Simulation summary

Compound	Symmetry	Case	measured	Method	Remark	Cell volume per atom [Å³/atom]
yttrium lanthanum aluminum silicide YLaAl2Si2	Imm2	-	-	PET-OMat-S (machine-learned potential)	-	21.7
B2 NiAl	Pm-3m	at 1.5 GPa	NiAl (Pm-3m) at ambient pressure: volume = 11.96 Å³/atom (diffraction)	r2SCAN	-	11.6
copper tin oxide CuSn3O4	P4mm	+0.8% biaxial strain parallel to (001)	-	PBE+D3(BJ)	-	16.5
beryllium cadmium zinc telluride BeCd4Zn3Te8	Pm	-2% biaxial strain parallel to (100)	-	PET-MAD-S 1.6 (machine-learned potential)	-	30.2
GaAlAsBi	I212121	+1% biaxial strain parallel to (001)	-	r2SCAN	-	27.3
intermetallic YWFe6Co5	Imm2	-	-	PBE	-	12.7
half-Heusler PtMgSb	-	-	-	AM05	-	20.5
strontium tin titanium selenide SrSnTi2Se6	P4/mmm	pressure: 1.5 GPa	-	PBE	-	24.5
ordered W0.5Mo0.5O3	P4cc	pressure: 5 GPa	-	SevenNet-0 (machine-learned potential)	-	13.4
niobium ruthenium oxide NbRu3O8	Cmmm	-3% strain applied along the [100] axis	-	GFN1-xTB (tight binding)	doubtful: it relaxed to a cell whose proportions differ from the given one's by over 8%	10.5
silver cadmium nickel selenide Ag3CdNiSe4	P-43m	+0.5% strain applied along the [001] axis	-	PET-OMat-S (machine-learned potential)	-	25.3
high quartz (silicon dioxide)	-	-0.75% strain applied along the [1-100] axis	unstrained SiO2 (P6222): volume = 13.23 Å³/atom (diffraction)	PBEsol	-	13.8
TiGe2O6	C2	+3% uniaxial strain along [001]	-	PET-MAD-S 1.6 (machine-learned potential)	-	15.5
intermetallic Zn3Sn	I4/mmm	-	-	AM05	-	16.8
Sc2GeSiO7	Cm	-	-	PET-OMat-S (machine-learned potential)	-	12.3
zirconium oxysulfide	P213	-	volume = 15.40 Å³/atom (diffraction)	PBE	-	15.8
ZrTa2TiSi4	Pmm2	+0.75% uniaxial strain along [010]	-	PBE	-	16.2
tantalum niobium carbide TaNbC	P3m1	P3m1 atomic arrangement with 50% mixed pairs	-	PBEsol	-	13.7
HfSnO2Se2	Cmmm	at 16 GPa	-	SevenNet-l3i5 (machine-learned potential)	-	16.4
intermetallic WMo2	I4/mmm	-	-	PET-OMat-S (machine-learned potential)	-	15.9
intermetallic CaPd5	P6/mmm	-1.6% biaxial strain parallel to (0001)	unstrained CaPd5 (P6/mmm): volume = 16.15 Å³/atom (diffraction)	r2SCAN	-	17.5
Ti2PN	P4/mmm	at 6 GPa	-	MACE-MPA-0 (machine-learned potential)	-	12.0
intermetallic Eu10RuAu3	P63/mmc	-	-	PBE+U	-	33.2
vanadium mononitride	P63/mmc	+1% biaxial strain parallel to (0001)	unstrained VN (Fm-3m): volume = 8.82 Å³/atom (293 K, diffraction)	GFN1-xTB (tight binding)	-	7.9
HfZrO4	Pc	-3% biaxial strain in the (001) plane	-	PET-MAD-S 1.6 (machine-learned potential)	-	10.8
TaMoSe2Te2	P3m1	-	-	rev-vdW-DF2	-	23.6
rock-salt ZnTe	Fm-3m	-	ZnTe (F-43m): volume = 28.22 Å³/atom (diffraction)	CHGNet 0.3.0 (machine-learned potential)	-	24.2
Mo2O3S3	C2/m	-	-	CHGNet 0.3.0 (machine-learned potential)	doubtful: it relaxed to a cell whose proportions differ from the given one's by over 8%	20.7
beryllium zinc telluride BeZn3Te4	Cm	+3% strain applied along the [001] axis	-	MACE-MPA-0 (machine-learned potential)	-	28.3
cubic perovskite MoCaO3	Pm-3m	pressure: 3 GPa	MoCaO3 (Pnma) at ambient pressure: volume = 11.84 Å³/atom (diffraction)	PBEsol	-	11.9
SiGe3	P-4m2	-1% biaxial strain in the (001) plane	-	PET-MAD-S 1.6 (machine-learned potential)	-	21.9
potassium manganese trifluoride	P4/mmm	-	KMnF3 (Pm-3m): volume = 14.66 Å³/atom (190 K, diffraction)	PBEsol	-	14.6